First-principles data

## Heusler Ni2HfAl (Fm-3m)
MS2 results
formation energy: -0.59 eV per atom
experiment: formation enthalpy -232.8 kJ/mol, or -0.6032 eV/atom (high-temperature direct synthesis calorimetry)

## cubic Cr2HgS4 (Fd-3m)
PBEsol results
formation energy: -0.59 eV per atom